hcp Ag [P63/mmc], -0.75% biaxial strain in the (11-20) plane by r2SCAN (remark: doubtful: the k-mesh, or the interpolation on it, may be too coarse) => c 4.701 angstrom, mean NN distance 2.888 angstrom, minimum distance from Ag to its nearest neighbors 2.888 angstrom, maximum first-shell Ag–neighbour separation r_max 2.933 angstrom [measured: unstrained Ag (P63/mmc): a = 2.93, c = 4.79 Å (diffraction)]
Cl6CrMnTl2 [P4/mmm, #123], -1% [100] uniaxial strain by PBE => c 9.989 angstrom, density ρ 4.810 g/cc, mean NN distance 2.685 angstrom, minimum distance from Tl to its nearest neighbors 3.475 angstrom, maximum first-shell Tl–neighbour separation r_max 3.606 angstrom, average transverse strain 0.270 %
LaSb2As3 [P-6m2], -0.75% biaxial strain in the (10-10) plane by r2SCAN => c 10.62 angstrom, density ρ 6.397 g/cc, mean NN distance 2.933 angstrom, minimum distance from As to its nearest neighbors 2.893 angstrom, maximum first-shell As–neighbour separation r_max 3.069 angstrom, out-of-plane strain normal to (10-10) 0.777 %
alpha-H2Yb, -1% [100] uniaxial strain by PBEsol => c 6.568 angstrom, density ρ 9.115 g/cc, mean NN distance 2.232 angstrom, minimum distance from Yb to its nearest neighbors 2.171 angstrom, maximum first-shell Yb–neighbour separation r_max 2.494 angstrom, average transverse strain 0.176 % [measured: H2Yb (Pnma): a = 5.875, b = 3.565, c = 6.781 Å (diffraction, on the paper's own axes); unstrained H2Yb (orthorhombic, Pnma): density 8.09 g/cm³]
Al2C3Hf5 [R-3m, #166], -2.4% [11-20] uniaxial strain by PBE => c 51.36 angstrom, density ρ 10.41 g/cc, mean NN distance 2.395 angstrom, minimum distance from Hf to its nearest neighbors 2.213 angstrom, maximum first-shell Hf–neighbour separation r_max 2.357 angstrom, average transverse strain 0.466 %
Se4TiZr [I-4m2, #119], +1.5% [100] uniaxial strain by PBEsol => c 10.45 angstrom, density ρ 5.317 g/cc, mean NN distance 2.559 angstrom, minimum distance from Ti to its nearest neighbors 2.515 angstrom, maximum first-shell Ti–neighbour separation r_max 2.629 angstrom, average transverse strain -0.256 %
tetragonal O7Ru2Sr3, +1% [100] uniaxial strain by PBE => c 20.38 angstrom, density ρ 5.912 g/cc, mean NN distance 2.136 angstrom, minimum distance from Sr to its nearest neighbors 2.448 angstrom, maximum first-shell Sr–neighbour separation r_max 2.831 angstrom, average transverse strain -0.191 % [measured: unstrained O7Ru2Sr3 (I4/mmm): a = 3.88, c = 20.68 Å]
CoCu2Pt2 [R3m, #160], +1.5% [11-20] uniaxial strain by PBEsol => c 31.43 angstrom, density ρ 14.71 g/cc, mean NN distance 2.569 angstrom, minimum distance from Pt to its nearest neighbors 2.591 angstrom, maximum first-shell Pt–neighbour separation r_max 2.705 angstrom, average transverse strain -0.465 %
LaY2ScO6 [R3], -1% uniaxial strain along [11-20] by PBE => c 14.85 angstrom, density ρ 5.267 g/cc, mean NN distance 2.186 angstrom, minimum distance from O to its nearest neighbors 2.101 angstrom, maximum first-shell O–neighbour separation r_max 2.617 angstrom, average transverse strain 0.364 %
O6RuSr2Ti [P4/mmm, #123], under biaxial strain of +3.6% in the (100) plane by r2SCAN => c 8.149 angstrom, density ρ 5.467 g/cc, mean NN distance 2.136 angstrom, minimum distance from Sr to its nearest neighbors 2.785 angstrom, maximum first-shell Sr–neighbour separation r_max 2.896 angstrom, out-of-plane strain normal to (100) -1.721 %
In7PAs6 [R3], +3% biaxial strain in the (11-20) plane by PBEsol => c 10.81 angstrom, density ρ 5.284 g/cc, mean NN distance 2.625 angstrom, minimum distance from In to its nearest neighbors 2.573 angstrom, maximum first-shell In–neighbour separation r_max 2.687 angstrom, out-of-plane strain normal to (11-20) -2.183 %
Al7Cu3Ir2Ru2 [P4mm, #99], under biaxial strain of -1.2% in the (100) plane by PBE => c 20.50 angstrom, density ρ 8.594 g/cc, mean NN distance 2.561 angstrom, minimum distance from Ir to its nearest neighbors 2.557 angstrom, maximum first-shell Ir–neighbour separation r_max 3.052 angstrom, out-of-plane strain normal to (100) 1.099 %
CaBe2Ge2-type As2Pt2Sr, under biaxial strain of -0.8% in the (100) plane by PBEsol => c 9.892 angstrom, density ρ 10.70 g/cc, mean NN distance 2.655 angstrom, minimum distance from As to its nearest neighbors 2.463 angstrom, maximum first-shell As–neighbour separation r_max 2.579 angstrom, out-of-plane strain normal to (100) 1.002 %
Ge2Si3 [R-3m], +3% biaxial strain in the (11-20) plane by PBE => c 49.73 angstrom, density ρ 3.354 g/cc, mean NN distance 2.436 angstrom, minimum distance from Si to its nearest neighbors 2.417 angstrom, maximum first-shell Si–neighbour separation r_max 2.484 angstrom, out-of-plane strain normal to (11-20) -1.119 %
CLi6S [P-6m2, #187] by r2SCAN (remark: doubtful) => c 7.138 angstrom
Nb2O5 [Pmmn, #59] by LDA => c 3.896 angstrom, density ρ 4.646 g/cc [measured: Nb2O5 (phase not stated): density 4.5 g/cm³]